Computed values

Ag3Au5S4 [P1]; DFT-HSE06; calculated least direct gap 1.95 eV
Tl(PF6)Kr2 [Fm-3m]; DFT-HSE06; calculated least direct gap 7.92 eV
K2AgCuF6 [P4/mbm]; DFT-HSE06; calculated least direct gap 0.90 eV
CuAlTe2 [Pmc21]; HSEsol; calculated least direct gap 1.72 eV; density 5.35 g/cm³; energy above competing phases 11 meV/atom; vs measured: CuAlTe2 (I-42d): band gap 2.06 eV; CuAlTe2 (chalcopyrite, I-42d): density 5.5 g/cm³
Rb2ZnSiS4 [C2]; DFT-HSE06; calculated least direct gap 4.30 eV; density 2.82 g/cm³; energy above competing phases 9 meV/atom
Tl2Pt3SeS3 [P-1]; DFT-HSE06; calculated least direct gap 0.90 eV
Na6HfO5 [I4mm]; DFT-HSE06; calculated least direct gap 4.00 eV; density 4.15 g/cm³; energy above competing phases 13 meV/atom
TbFeO3 [R3c]; DFT-r2SCAN (remark: 4f levels left out); calculated least direct gap 2.03 eV
MgS [Pm-3n]; r²SCANh; calculated least direct gap 4.14 eV; density 1.68 g/cm³; energy above competing phases 126 meV/atom; vs measured: MgS (cubic, Fm-3m): density 2.68 g/cm³ (298 K)
Bi2Se2S [R-3m]; DFT-HSE06; calculated least direct gap 0.81 eV
NaCu3S2 [C2/m]; DFT-HSE06; calculated least direct gap 1.20 eV; density 4.29 g/cm³
BaPtO3 [P63mc]; DFT-HSE06; calculated least direct gap 3.79 eV
LiBiTc2O6 [R-3]; DFT-r2SCAN; calculated least direct gap 1.43 eV
YCuSe2 [P2/m]; DFT-HSE06; calculated least direct gap 2.09 eV; density 5.50 g/cm³; energy above competing phases -2 meV/atom; vs measured: YCuSe2 (trigonal, P-3): density 5.57 g/cm³ (X-ray)
Ti3SeBr7 [P3m1]; r²SCAN+rVV10; calculated least direct gap 0.93 eV
half-Heusler HfPdSn [F-43m]; DFT-HSE06; calculated least direct gap 1.76 eV
PbSn2S2I2 [C2/m]; HSEsol; calculated least direct gap 1.67 eV; density 5.32 g/cm³
chalcopyrite MgSiN2; DFT-HSE06; calculated least direct gap 4.97 eV; density 3.17 g/cm³; vs measured: MgSiN2 (Pna21): smallest direct gap 6.35 eV (film, optical transmittance), density 3.12 g/cm³ (X-ray density, X-ray powder diffraction)
HfCoP [F-43m]; DFT-r2SCAN; calculated least direct gap 2.20 eV
Zn2SiO4 [I-42d]; DFT-HSE06; calculated least direct gap 4.81 eV; vs measured: Zn2SiO4 (willemite, R-3): band gap 5.4 eV
BOF [Pmn21]; DFT-HSE06; calculated least direct gap 11.17 eV
KCr2SbO6 [Cmcm]; DFT-r2SCAN; calculated least direct gap 2.85 eV
HgZnGeSe4 [I-4]; DFT-HSE06; calculated least direct gap 1.59 eV
FrSrSb [Pnma]; DFT-HSE06; calculated least direct gap 1.94 eV